DFT results

yttrium hafnium cobalt germanide YHfCoGe$_{2}$ (space group I$\bar{4}$m2) by r²SCAN → calculated band gap 0.00 eV
ScPt3Ge (space group P4mm), on the lattice of YPt3Ge by HSE12s → calculated band gap 0.00 eV
Ca2PdZn2 (space group Immm) by HSE06 → calculated band gap 0.00 eV
γ-Ba$_{4}$Ta$_{2}$O$_{9}$ (space group P6$_{3}$/m), at a pressure of 4 GPa by PBEsol → calculated band gap 4.14 eV
Ca$_{2}$Si$_{3}$O$_{8}$ (space group C2/m), ε$_{biax}$ = -1% in the (001) plane by B3PW91 → calculated band gap 6.70 eV
Ti2Ag3 (space group I4/mmm), at 10 GPa by HSEsol → calculated band gap 0.00 eV
indium bismuth selenide InBi$_{4}$Se$_{7}$ (space group P$\bar{3}$m1) by HSE06+D3(BJ) → calculated band gap 0.00 eV
Pt5SSe8Te (space group P3m1), +2.25% biaxial strain in the (0001) plane by GFN1-xTB (tight binding) → calculated band gap 0.00 eV
V3Co (space group Pm-3n), +1% uniaxial strain along [110] by PBEsol → calculated band gap 0.00 eV
LuVNO (space group P4/mmm) by TASK → calculated band gap 1.41 eV
C$_{9}$H$_{11}$ClN$_{2}$O (space group P$\bar{1}$), at a pressure of 2 GPa by HISS → calculated band gap 3.81 eV
hafnium germanide Hf$_{2}$Ge (space group I4/mcm), ε_[110] = -1.5%, uniaxial by r²SCAN → calculated band gap 0.00 eV; vs experiment: unstrained Hf2Ge (I4/mcm): band gap = 0 eV (metallic, no gap)
SiSn (space group Cm), ε$_{biax}$ = -1% in the (001) plane by HSE06 → calculated band gap 0.00 eV
C$_{2}$N$_{2}$S$_{3}$ (space group Pnma), at a pressure of 8 GPa by evGW0@r²SCAN → calculated band gap 4.12 eV
Mg3La3IrPd2 (space group P-62m) by HSE06 → calculated band gap 0.00 eV
indium gallium antimonide In$_{4}$GaSb$_{5}$ (space group I$\bar{4}$), sheared by +6.75% between the [001] and [100] axes by PBEsol → calculated band gap 0.00 eV; vs experiment: unstrained Ga0.2In0.8Sb (alloy, F-43m): band gap = 0.23 eV (polycrystal, 300 K, electrical and optical)